Calculated properties

Experimentally, NbTe2 (hexagonal) has a density of 7.6 g/cm³ (298 K). According to r2SCAN+rVV10, 1T-NbTe2 (space group P-3m1) has a theoretical density of 7.09 g/cm3, an E_hull (compound itself excluded from the hull) of 33 meV per atom, a cohesion energy of 4.44 eV/atom and a density of states at the Fermi level of 0.57 per eV per atom.
According to r2SCAN+rVV10, Ta3Sb4 (space group C2/m) has a formation enthalpy of -0.02 eV/atom.
At the r2SCAN+U level, InAl2TiO6 (space group R32) shows an average volume per atom of 11.9 Å3/atom.
At the r2SCAN level, NaAgXeO2 (space group P-1) shows a formation enthalpy of -0.13 eV/atom.
According to G0W0@r2SCAN, ordered Mg0.25Cd0.75Te (space group P-43m) has a theoretical smallest vertical QP gap minus fundamental QP gap (G₀W₀ without e–h interaction) of 0.00 eV.
At the r2SCAN level, YIn2N3 (space group P6_3mc) (remark: the magnetic order is undecided) shows a magnetic moment per atom of 0.01 μB per atom.
According to r2SCAN+U, ordered Ga0.5Al1.5O3 (space group P321) has a formation enthalpy of -3.02 eV/atom.
According to PET-MAD, harmonic, on a structure that the potential relaxed and DFT didn't, GaTaO2 (space group Pmm2) has a frequency of the softest zone-centre optic mode with a machine-learning interatomic potential (negative when imaginary) of 1 1/cm, a highest zone-centre mode wavenumber from an ML force field neglecting LO/TO splitting of 967 1/cm, a minimum phonon frequency over cell-doubling q-points with a machine-learned interatomic potential (negative values denote imaginary frequencies) of -2 1/cm and a MLIP maximum phonon frequency of 986 1/cm.
At the r2SCAN level, Sc3MgSi (space group Amm2) (remark: the magnetic order is undecided) shows a magnetic moment per atom of 0.42 μB per atom.
According to r2SCAN, Nb2V5 (space group P6/mmm) has a theoretical density of 6.98 g/cm3, a cohesion energy of 5.13 eV/atom and a density of states at the Fermi level of 0.994 per eV per atom.
At the r2SCAN+rVV10 level, In4As2S3 (space group Cmc21) shows a theoretical density of 5.11 g/cm3, an E_hull (compound itself excluded from the hull) of 31 meV per atom and a cohesion energy of 3.44 eV/atom.
At the r2SCAN level, BaCuGaP2 (space group Pnma) shows a formation enthalpy of -0.74 eV/atom.
According to derived from diffusion Monte Carlo on cohesion (with LDA's fixed nodes) and from the RPA on formation and cohesion (on r2SCAN's orbitals), AlSi2C2N (space group P6_3mc) has a cohesive-energy deficit in the random-phase approximation (RPA) of 0.35 eV/atom.
At the r2SCAN level, Ca3Rh4Sn13 (space group Pm-3n) shows a bulk modulus K of 80 GPa.
According to r2SCAN, MgFeGa (space group I4/mmm) has a formation enthalpy of 0.08 eV/atom.
At the PBEsol level, FeNi3Ge4(10-1) (space group Pm) shows a surface formation energy of 1.75 J/m2.
At the r2SCAN level, YMgRh3Zn (space group R3m) shows a formation enthalpy of -0.59 eV/atom.
According to r2SCAN+rVV10, InSn2Sb (space group Pmmn) has a theoretical density of 5.63 g/cm3, an E_hull (compound itself excluded from the hull) of 45 meV per atom, a cohesion energy of 3.15 eV/atom and a density of states at the Fermi level of 0.01 per eV per atom.
According to r2SCAN+DMFT at 600 K with U = 5.9 eV and a fixed double counting, CrB2 (space group R-3m) (u: 5.9, double counting: fixed, bands: r2scan, kelvin: 600) has a DMFT magnetic-ion character of the band-edge states (lesser of the two edge values, 0 if there is no gap or a broad band defines it) of 0.00 %.
At the LDA level, Ta30Ir7Cu3 (space group Pmmm) (compare: mixture) shows a LDA equilibrium volume of 16.23 Å3/atom and an E_form calculated within the LDA of -0.301 eV/atom.
At the r2SCAN+rVV10 level, Sr2PtPI (space group R3m) shows a bulk modulus K of 47 GPa.
According to r2SCAN, ZnScO2 (space group P3m1) has a formation enthalpy of -2.73 eV/atom.
At the r2SCAN level, Mn4CoGe (space group Cmmm) shows a G of 66 GPa and a Young's modulus (Y) of 164 GPa.
According to r2SCAN, Hg2ZnO2 (space group C2) has an average volume per atom of 16.7 Å3/atom.
Measurements on GeSe0.5S0.5 (alloy, Pnma) find a band gap of 1.38 eV (polarised absorption and photoreflectance). At the G0W0 with spin-orbit coupling level, ordered GeSe0.5S0.5 (space group P2_1/m) shows a theoretical energy band gap of 1.71 eV.
According to r2SCAN+rVV10, AlZrMoS5 (space group Pca2_1) has a magnetic moment per atom of 0.00 μB per atom.
According to r2SCAN, V2Sn (space group I4/mmm) has a largest atom-resolved magnetic moment of 1.73 Bohr magnetons, a μ_0M of 0.00 T and an energy change from FM to the most stable non-FM ordering of -123.7 meV per magnetic atom.
According to r2SCAN, ScRuN (space group Amm2) has a theoretical energy band gap of 0.00 eV.
At the SCAN level, Sc2(CN2)3 (space group R-3c) shows a magnetic moment per atom of 0.00 μB per atom.
According to r2SCAN, Li2VMo3N6 (space group P63/mcm) has a formation enthalpy of -0.95 eV/atom.
According to r2SCAN+rVV10, NaAuNb4Br4F24(101) (space group P-1) (remark: perhaps lowered by a distortion) has a surface formation energy of 0.28 J/m2.
According to PBEsol, Mo3Fe (space group Pm-3n) has a theoretical density of 10.02 g/cm3, an E_hull (compound itself excluded from the hull) of 84 meV per atom and a density of states at the Fermi level of 0.83 per eV per atom.